First-principles data

Formula & Space group & Case & Theory & Remark & Result & measured \\
\hline
A15 V$_{3}$Ir & - & - & revTPSS & - & longitudinal speed of sound 6.41 km/s; transverse speed of sound 3.55 km/s; Debye temperature 495 K & Debye temperature = 460 K (calorimetric, specific heat) \\
zinc-blende boron phosphide & - & - & DFT (r2SCAN) & - & electronic permittivity 8.74 & electronic permittivity = 8.2 (zinc-blende) \\
Bi12GeO20 & I23 & - & HSE06, corrected for spin-orbit coupling & - & calculated band gap 3.35 eV & band gap = 3.2 eV (single crystal) \\
KPb$_{2}$Cl$_{5}$ (potassium lead chloride) & #14 & - & r2SCAN+D4 & it relaxed far from the starting structure; without LO-TO splitting & top optical phonon 218 cm-1 & - \\
C40 chromium disilicide & #180 & - & DFT (PBEsol) & - & volume 11.6 Å³/atom & volume = 12.02 Å³/atom (diffraction) \\
Ruddlesden-Popper strontium orthotitanate & #139 & at the r²SCAN equilibrium geometry & HSE06 with spin-orbit coupling & - & calculated band gap 3.52 eV & band gap = 3.46 eV (K2MgF4-type layered perovskite, powder, diffuse reflectance spectroscopy) \\
InSb$_{2}$Se$_{4}$Br & #12 & based on the r²SCAN-rVV10 crystal structure & DD-r2SCANH with spin-orbit coupling & - & calculated least direct gap 1.66 eV & band gap = 1.35 eV (UV-vis diffuse reflectance) \\
A15 Ti$_{3}$Au & - & - & SCAN & - & spin moment of Ti 0.00 μB & - \\
MgIn$_{2}$S$_{4}$ (magnesium indium sulfide) & #74 & - & r2SCAN0 & - & bulk modulus 80 GPa & - \\
GdB$_{6}$ (gadolinium hexaboride) & #221 & - & rev-vdW-DF2 & - & elastic constant C33 466 GPa; elastic constant C44 52.1 GPa; elastic constant C66 52.1 GPa & C44 = 42 GPa (single crystal, 200 K, ultrasonic) \\
Sc3CrO6 & R-3 & - & optB88-vdW & - & spin moment of Cr 2.39 μB & - \\
alpha-manganese orthosilicate & - & - & vdW-DF2 & - & longitudinal speed of sound 6.20 km/s; transverse speed of sound 2.82 km/s; Debye temperature 401 K & longitudinal speed of sound = 6.988 km/s (olivine, single crystal, 298 K, Hill average of single-crystal constants, resonance), transverse speed of sound = 3.636 km/s (olivine, single crystal, 298 K, Hill average of single-crystal constants, resonance), Debye temperature = 535.2 K (olivine, single crystal, 298 K, from elastic constants, Hill average of single-crystal constants, resonance) \\
α-strontium & - & - & optB88-vdW & - & net moment 0.00 μB/atom & - \\
rutile titanium dioxide & - & - & BEEF-vdW & - & elastic constant C33 461 GPa; elastic constant C44 115 GPa; elastic constant C66 209 GPa & C33 = 484 GPa (rutile, single crystal, 298 K, adiabatic), C44 = 125 GPa (rutile, single crystal, 293 K), C66 = 194 GPa (rutile, single crystal, 293 K) \\
B1 potassium hydride & - & - & vdW-DF3-opt2 & - & calculated least direct gap 3.36 eV & - \\
ScF3 & Pm-3m & - & DFT (LDA) & - & energy of formation -4.17 eV/atom & formation enthalpy = -389.4 kcal/mol (298 K) \\
alpha-cesium antimony chloride & #150 & based on the r²SCAN-rVV10 crystal structure & PBE0 & - & calculated least direct gap 3.66 eV & Cs3Sb2Cl9 (orthorhombic beta phase, Pnma): optical gap = 2.98 eV (UV-vis diffuse reflectance) \\
Heusler Co$_{2}$FeGe & #225 & - & DFT (r2SCAN) & - & energy of formation -0.21 eV/atom & formation enthalpy = -46 kJ/mol (give or take 0.022, at 298 K, by direct synthesis calorimetry) \\
PbF$_{2}$ (lead fluoride) & #225 & - & revPBE+D3 & without LO-TO splitting & top optical phonon 242 cm-1 & highest zone-centre phonon = 257 cm⁻¹ (300 K, Raman scattering) \\
Heusler Ni$_{2}$TaAl & - & - & HSE06+D3 & - & energy of formation -0.52 eV/atom & - \\
K2SO4 & Pnma & - & B3LYP & - & calculated least direct gap 7.24 eV & - \\
orthorhombic potassium cyanide & #59 & - & optB86b-vdW, Reuss's bound, as under hydrostatic pressure & - & bulk modulus 18 GPa & KCN (NaCl type, Fm-3m): bulk modulus = 14.3 GPa \\
AlB2-type hafnium diboride & #191 & - & optB88-vdW & - & elastic constant C33 441 GPa; elastic constant C44 252 GPa; elastic constant C66 256 GPa & - \\
inverse spinel iron orthotitanate & #74 & - & r2SCANh & - & volume 10.9 Å³/atom & Fe2TiO4 (Fd-3m): volume = 11.14 Å³/atom (diffraction) \\
orthorhombic dicobalt silicide & - & - & BEEF-vdW & - & net moment 0.34 μB/atom & - \\
cubic strontium titanate & - & - & DFT (LDA) & - & energy of formation -3.54 eV/atom & formation enthalpy = -1680.7 kJ/mol, or -3.4839 eV/atom (298 K) \\
Be$_{2}$C (beryllium carbide) & #225 & - & BLYP & - & calculated least direct gap 4.22 eV & - \\
BaTm2CuO5 & Pnma & - & r2SCAN0 & in its own antiferromagnetic order; 4f moments left out & net moment 0.00 μB/atom & - \\
LiH & Fm-3m & - & BEEF-vdW & without LO-TO splitting & top optical phonon 550 cm-1 & highest zone-centre phonon = 592.4 cm⁻¹ \\
KLuW2O8 & C2/c & - & r2SCAN+rVV10 & without LO-TO splitting & top optical phonon 943 cm-1 & - \\
chalcopyrite AgInS2 & I-42d & - & PBE+D3 & - & volume 24.3 Å³/atom & volume = 24.16 Å³/atom (diffraction) \\
zinc-blende CdSe & F-43m & - & revPBE+D3 & - & calculated least direct gap 0.73 eV & band gap = 1.7 eV (zincblende, 300 K) \\